First-principles data

Ir<sub>2</sub>LaGeP (Cmme, No. 67) / PBEsol / D(E) averaged from about 0.4 eV below to about 0.4 eV above E<sub>F</sub> 0.525 states/eV per atom
Pt2Se3S (P2/m) / HSE06+D3 / mean bond length at the S site for 3-fold coordination 2.393 Å / mean bond length at the Se site for 3-fold coordination 2.488 Å
Ge<sub>6</sub>TeSe<sub>5</sub>(010) surface (Cm, No. 8), slab thickness = 11.9 Å / PBE0@PBE / calculated E<sub>g</sub> (direct) 2.084 eV
Y3Cu2Al (P4/mmm) / LDA (remark: doubtful: it includes the strain energy of another functional's geometry) / formation energy from the elements -0.30 eV/atom
Sn<sub>4</sub>Au<sub>4</sub>SrBa<sub>3</sub> (C2/m, No. 12) / r²SCAN / D(E) averaged from about 0.4 eV below to about 0.4 eV above E<sub>F</sub> 0.760 states/eV per atom
Ag<sub>3</sub>Te<sub>2</sub>(001) surface (P-42<sub>1</sub>m, No. 113), slab thickness = 20.5 Å / HSE06 / work function Φ 5.39 eV
Ge<sub>8</sub>S<sub>3</sub>Se<sub>4</sub>Te (Pm, No. 6), V<sub>Ge</sub><sup>0</sup> (site 4 of 8), 32-atom host supercell / r²SCAN+rVV10 / mean radial shift ⟨Δr⟩ of the defect's first neighbours (negative if inward) 0.130 Å / maximum change in position of a host atom 0.586 Å
SnNi<sub>2</sub>Y<sub>5</sub> (Fmmm, No. 69), Sn<sub>Ni</sub><sup>0</sup>, 32-atom host supercell / HISS / D(E) averaged from about 0.4 eV below to about 0.4 eV above E<sub>F</sub> 0.717 states/eV per atom
Zn<sub>5</sub>AgCa<sub>2</sub> (P2<sub>1</sub>/m, No. 11) / PBEsol / D(E) averaged from about 0.4 eV below to about 0.4 eV above E<sub>F</sub> 0.476 states/eV per atom
PtPdLa<sub>2</sub>PAsO<sub>2</sub> (Pmm2, No. 25) / PBEsol / calculated bandgap 0.00 eV
CdAg<sub>2</sub>GeSe<sub>3</sub>Te (Cm, No. 8) / PET-OMAD-S (machine-learned potential) / VRH shear modulus G 14.15 GPa / E<sub>VRH</sub> 38.72 GPa / Poisson's ratio ν<sub>H</sub> in the Hill approximation 0.368 / longitudinal acoustic velocity (polycrystalline average) 3.393 km s⁻¹ / shear sound speed (polycrystalline) 1.550 km s⁻¹ / Θ<sub>D</sub> (elastic) 173.4 K
NiVGe(001) surface (P2<sub>1</sub>/m, No. 11), slab thickness = 13.4 Å / TM (remark: doubtful: it includes the strain energy of another functional's geometry) / E<sub>surf</sub> 2.98 J m⁻²
In<sub>4</sub>Rh<sub>5</sub>Nb(110) surface (P4/mmm, No. 123), slab thickness = 8.6 Å / PBEsol / work function Φ 4.56 eV
ZrGeO4 (I41/a), Bi substituting for Zr, 25% Bi / r²SCAN+D3(BJ)-ATM / largest single-site spin moment (m<sub>max</sub>) 0.170 μ_B
CdZn5S6 (Cm), neutral Zn-on-Cd antisite, 48-atom cell, from the pure elements / HSE06 / energy of formation -0.47 eV
Al<sub>5</sub>Ni(10-10) surface (P-3m1, No. 164), slab thickness = 4.9 Å / PBEsol (remark: doubtful) / D(E) averaged from about 0.2 eV below to about 0.2 eV above E<sub>F</sub> 0.472 states/eV per atom
Cd<sub>3</sub>Pb<sub>4</sub>S<sub>5</sub>Te<sub>2</sub> (P1, No. 1), V<sub>Cd</sub><sup>0</sup> (site 3 of 3), 28-atom host supercell, chemical potentials taken from the elemental phases / PET-OMat-S (machine-learned potential) / energy of formation 1.56 eV
Ni<sub>3</sub>TiCa<sub>2</sub>As<sub>4</sub> (C222, No. 21), Sn<sub>As</sub> (site 2 of 3), sublattice concentration 1/12 / r²SCAN (remark: doubtful: it includes the strain energy of another functional's geometry) / substitutional energy 0.98 eV
As<sub>4</sub>O<sub>2</sub>Se<sub>3</sub>S (Cm, No. 8) / r²SCAN+rVV10 (remark: doubtful: it includes the strain energy of another functional's geometry) / As<sub>2</sub>OS<sub>2</sub>–As<sub>2</sub>OSe<sub>2</sub> mixing energy (C2/m endmembers as reference) -0.818 meV/atom
Cu<sub>4</sub>Pt<sub>5</sub> (I4/mmm, No. 139) / r²SCAN / cell parameter a 8.113 Å / c-axis length 3.768 Å / ρ 16.46 g/cc / average nearest-neighbor distance 2.663 Å / shortest interatomic distance d<sub>min</sub> 2.663 Å
TiZrO<sub>4</sub>(100) surface (P-42<sub>1</sub>m, No. 113), slab thickness = 9.4 Å / HSE06 / calculated bandgap 4.60 eV; vs experiment: bulk TiZrO4 (alloy, Pbcn): band gap 3.65 eV (diffuse reflectance at room temperature)
BaSrMnO4 (I4mm), Fe substituting for Mn, 1 in 4 / r²SCAN / cell parameter a 3.884 Å / c-axis length 12.83 Å / average of the 6 shortest interatomic distances from the doping site 1.945 Å / lattice volume change on a per-atom basis 0.794 %
MoZrN<sub>2</sub> (P31m, No. 157), Zr<sub>Mo</sub><sup>0</sup> (6-fold site), 36-atom host supercell, chemical potentials taken from the elemental phases / AM05 (remark: doubtful: it includes the strain energy of another functional's geometry) / energy of formation -2.58 eV
VTiO<sub>4</sub>(110) surface (Pmma, No. 51), slab thickness = 4.0 Å / PBEsol / E<sub>surf</sub> 1.44 J m⁻²
GaBiO<sub>3</sub> (Pnma, No. 62) / LDA / hole effective mass (harmonic mean over directions) 1.157 m_e
fcc Fe (Fm-3m, No. 225), Co<sub>Fe</sub>, doped with 6.25% cobalt / PBEsol (remark: doubtful) / D(E) averaged from about 0.4 eV below to about 0.4 eV above E<sub>F</sub> 1.449 states/eV per atom / DOS spin polarization near E<sub>F</sub> 0.27 % / net spin magnetisation per cell 6.762 μ_B / largest single-site spin moment (m<sub>max</sub>) 1.661 μ_B
Cs4ZnAs2 (R-3m) / HSE06 / m<sub>e</sub>* 0.27 m_e
TaRu5Si4, (101) film, about 9 Å thick (on the ordered crystal's own axes), with Ir for the outermost Ru / MS1 / D(E) averaged from about 0.2 eV below to about 0.2 eV above E<sub>F</sub> 0.340 states/eV per atom
WTi<sub>4</sub>(010) surface (P2<sub>1</sub>/m, No. 11), slab thickness = 4.6 Å / HISS / D(E) averaged from about 0.2 eV below to about 0.2 eV above E<sub>F</sub> 0.976 states/eV per atom
MoNbN(100) surface (P4/nmm, No. 129), slab thickness = 10.8 Å / r²SCAN / average nearest-neighbor distance 2.119 Å / z<sub>max</sub> − z<sub>min</sub> of the slab's atomic positions 9.257 Å / shortest interatomic distance d<sub>min</sub> 2.000 Å
Ti<sub>3</sub>ZrC<sub>2</sub>S<sub>2</sub> (P3m1, No. 156) / SCAN+rVV10 / D(E) averaged from about 0.4 eV below to about 0.4 eV above E<sub>F</sub> 0.287 states/eV per atom
GaLa<sub>4</sub>Sb (C2/c, No. 15) / MVS / D(E) averaged from about 0.4 eV below to about 0.4 eV above E<sub>F</sub> 0.965 states/eV per atom